Calculated properties

Zn3BeS4 (space group R3m), N on S's site
functional: the study of a defect (r2SCAN, against HSE06's band edges)
ΔH_f of the defect at E_F = E_VBM + E_g/2 in its most favorable growth limit: 1.34 eV

In2Te5(I) (space group Cc, No. 9), point defect O_i
functional: the study of a defect (r2SCAN+rVV10, against HSE06's band edges)
ΔH_f of the defect at E_F = E_VBM + E_g/2 in its most favorable growth limit: 1.14 eV
interstitial formation energy at mid-gap (elemental reference): -1.33 eV

zincblende CuI, (100)-oriented surface
functional: HSE06, as a correction to r2SCAN+rVV10
remark: about 0.4 eV less on a face of like energy
E_vac − E_VBM (HSE06): 5.97 eV
EA (HSE06): 3.25 eV
expt.: CuI (F-43m): ionisation energy = 5.2 eV, electron affinity = 3 eV

hafnium zirconium nitride HfZr2N4 (space group Cmcm, No. 63), point defect F_i
functional: DFT (r2SCAN)
remark: may include the filling of a band, with the framework broken
binding energy (BE) of one additional F atom: 2.36 eV

Cr5Si3 (space group I4/mcm)
functional: DFT (r2SCAN)
calculated bandgap energy: 0.00 eV
expt.: band gap = 0 eV (metallic, no gap)

Rh-Pd-Pb compound RhPdPb4 (space group I422, No. 97)
functional: r2SCAN+rVV10
formation energy from the elements: -0.16 eV atom⁻¹

silver copper aluminum selenide AgCuAl2Se4 (space group I-4, No. 82)
functional: DFT (r2SCAN)
density ρ: 4.88 g/cm^3
decomposition energy (negative if stable): 11 meV per atom
cohesive energy per atom: 3.75 eV atom⁻¹

Mg3CdS4 (space group P-43m)
functional: hybrid DFT (HSE06)
calculated bandgap energy: 3.81 eV

Cu3Au-type Mn3Sb, (110)-oriented surface
functional: DFT (r2SCAN)
surface energy: 1.08 J/m²

anti-CdI2-type Ti2O (space group P-3m1, No. 164)
functional: DFT (r2SCAN)
volume per atom: 12.1 Å3/atom

Hf4SiN3 (space group P63/mmc), interstitial F
functional: DFT (r2SCAN)
volume occupied by a single inserted F atom: 9.6 Å^3
change in total magnetic moment of the cell on adding one F atom: 0.00 Bohr magnetons

Y-Sc-Zn compound YScZn (space group P4/nmm, No. 129)
functional: DFT (r2SCAN)
G: 38 GPa
Young's modulus of elasticity: 94 GPa

B2 YZn (space group Pm-3m, No. 221)
functional: MS2
volume per atom: 22.3 Å3/atom
expt.: volume = 22.90 Å³/atom (diffraction)

Ta2Pt3S8 (space group Pbam)
functional: hybrid DFT (HSE06)
calculated bandgap energy: 1.25 eV

erbium gallium sulfide Er2GaS (space group Cmcm, No. 63)
functional: DFT (r2SCAN)
volume per atom: 21.5 Å3/atom

Y2GaC (space group P63/mmc)
functional: DFT (r2SCAN)
calculated bandgap energy: 0.00 eV

calcium tin oxide Ca2Sn3O8 (space group C2/m, No. 12), gap: HSE06
functional: the Bethe-Salpeter equation (on r2SCAN's bands)
E_b^BSE (lowest singlet exciton): 0.517 eV
E(first bright exciton) − E(S_1): 110 meV
E(first non-dark singlet) − E(S_1): 110 meV
total oscillator strength of the lowest bright exciton: 0.48 per nm³
f_osc (first bright exciton, optimal polarization): 1.4 per nm³

hafnium mercury nitride Hf2HgN (space group Cmcm, No. 63)
functional: DFT-LDA
magnetic moment: 0.00 μB/atom

AuCd-type MoPt, face: (1 0 0), rich: Pt
functional: DFT (r2SCAN)
surface energy of the most stable (100) termination in the Pt-rich limit: 2.20 J/m²
work function of the energetically preferred (100) termination in the platinum-rich limit: 5.14 eV

half-Heusler MgPtSb
functional: r2SCAN+rVV10
volume per atom: 20.6 Å3/atom

tetragonal Na3PS4 (space group P-42_1c, No. 114)
functional: DFT (r2SCAN)
calculated min. direct gap: 2.68 eV
expt.: band gap = 4.05 eV (powder, UV-vis diffuse reflectance)

Zr-Ti-Mo compound ZrTiMo (space group Imma, No. 74), (100)-oriented surface
functional: DFT (r2SCAN)
surface energy: 2.18 J/m²

lanthanum gadolinium carbide LaGdC4 (space group Cmmm, No. 65), (010)-oriented surface, slab: large
functional: DFT (r2SCAN)
E_ad of H using r²SCAN: -0.03 eV

Sr4Al6O12Se (space group I-43m)
functional: DFT (r2SCAN)
formation energy from the elements: -3.25 eV atom⁻¹

Gd2GeB2O8 (space group Pbcn, No. 60)
functional: DFT (r2SCAN)
G: 77 GPa
Young's modulus of elasticity: 197 GPa

yttrium silicide Y5Si4 (space group P4_12_12, No. 92), (221)-oriented surface
functional: DFT (r2SCAN)
surface energy: 1.21 J/m²

Cu16In7RhO32 (space group C2)
functional: r2SCAN+U
G: 68 GPa
Young's modulus of elasticity: 180 GPa

gadolinium titanium oxide Gd2TiO5 (space group Pnma, No. 62)
functional: hybrid DFT (HSE06)
calculated bandgap energy: 5.21 eV

TaVO4 (space group I41md)
functional: r2SCAN+U
volume per atom: 11.1 Å3/atom

Ho2C2Se (space group C2/c, No. 15), (31-1)-oriented surface
functional: DFT (r2SCAN)
surface energy: 0.74 J/m²

calcium niobium oxide CaNbO3 (space group Pnma, No. 62)
functional: DFT (r2SCAN)
magnetic moment: 0.00 μB/atom

IrSbTe (space group P2_13, No. 198)
functional: DFT (r2SCAN)
compression modulus: 133 GPa